compound	space group	system	measured	functional	remark	calculated electronic band gap [eV]
KRb2Ag3BiSb	R3m	-	-	DD-RSH-CAM	-	1.8
CsRb3S2	P-4m2	-	-	optB88-vdW	-	1.8
Sr2CoZnO2Se2	P3m1	-	-	LDA	-	0.0
TaNb2MoCo8 intermetallic	P3m1	at 10 GPa	-	rev-vdW-DF2	-	0.0
hafnium nickel silicide Hf2NiSi2	C2/m	-	-	HSE12s	-	0.0
HNiS2	Pmn21	-	-	rev-vdW-DF2	-	0.0
3R-WS2	R3m	+1.5% shear strain between [1-100] and [11-20]	unstrained WS2 (3R, R3m): optical gap 2.07 eV	LDA	-	1.1
Ga6PAs5	C2	-	-	GW (G₀W₀@PBEsol)	-	1.4
titanium molybdenum silicide TiMo3Si8	Pm	-	-	MS-B86bl	-	0.0
Nb3Co3Pt2 intermetallic	Pmm2	on the lattice of Mo3Co3Pt2	-	HSE06	-	0.0
GdNb2Al4 intermetallic	I4/mmm	-	-	PBEsol	-	0.0
LuSe5	Cmcm	at 3 GPa	-	HSE06+D3(BJ)	-	0.0
ZrV2WN2	P21/m	-	-	HSE06	-	0.0
C8H6O4	P-1	at 2 GPa	-	TASK	-	3.1
cadmium zinc sulfide CdZnS2	P3m1	+1% biaxial strain in the (0001) plane	-	PBEsol	-	1.3
Li6AsBi	P-6m2	-	-	BEEF-vdW	-	0.4
In2GaAl2BAs6	P1	Cm order with 50% unlike pairs	-	HSE06	-	0.7
barium silver tin selenide BaAg2SnSe4	I-4	-	BaAg2SnSe4 (I222): band gap 1.42 eV (298 K, diffuse reflectance)	r2SCAN	doubtful: the cell's symmetry or starting geometry may have kept it from a lower structure	0.0
BiN2F5	Immm	-	-	PBEsol0	-	5.1
indium gallium aluminum arsenide In2Ga3Al3As8	P3m1	P3m1 order with 0% unlike pairs	-	HSE12s	-	1.1
cesium rubidium platinum hydride CsRbPtH4	I-4m2	-1% uniaxial strain along [100]	-	r2SCAN0	-	4.4
tin selenide SnSe2	R-3m	on the lattice of ZrSe2	unstrained SnSe2 (P-3m1): band gap 1.2 eV (300 K, optical absorption)	vdW-DF3-opt2	-	0.0
In8As7Sb	P-4m2	+3.6% biaxial strain in the (001) plane, other dimensions held	-	HSE12	-	0.0
calcium cadmium copper oxide CaCdCu4O6	Pmm2	-	-	revTPSS	-	0.0
TaAl	Pm-3m	-	TaAl (phase not stated): band gap 0 eV (metallic, no gap)	HISS	-	0.0
GeAs2O7	P63/m	-	-	DD-r2SCANH	-	6.6
Hg3MgSTe3	R3m	-	-	r2SCAN	-	0.0
K4Au2PBi	Amm2	+1% uniaxial strain along [100]	-	r2SCAN	-	1.2
aluminum gallium nitride AlGaN2	P3m1	-2.4% uniaxial strain along [11-20]	-	HSE06	-	3.7
C7H5NO5	P-1	+1.6% biaxial strain in the (100) plane	-	DD-r2SCANH	-	5.2
Sn5Ge3O8	I4mm	on the lattice of Pb5Ge3O8	-	LDA	-	1.1
Sn6GeSi5	P3m1	-	-	HSE12s	-	0.0